Calculated properties

- Ta4CrC5 (No. 166): PBEsol length of lattice vector a 3.125 Å, cell parameter along the c axis 37.22 Å, volumetric mass density 13.23 g/cm^3, mean nearest-neighbour (NN) spacing 2.175 Å, shortest C–neighbor distance in the first coordination shell 2.103 Å, maximum distance from C to its first-shell neighbors 2.233 Å
- O3-sodium cobalt oxide: r²SCAN length of lattice vector a 2.884 Å, cell parameter along the c axis 15.45 Å, volumetric mass density 5.100 g/cm^3, mean nearest-neighbour (NN) spacing 2.027 Å, shortest Co–neighbor distance in the first coordination shell 1.935 Å, maximum distance from Co to its first-shell neighbors 1.935 Å [measured: a = 2.886, c = 15.587 Å (O3-type layered, 300 K, hexagonal setting, synchrotron powder XRD)]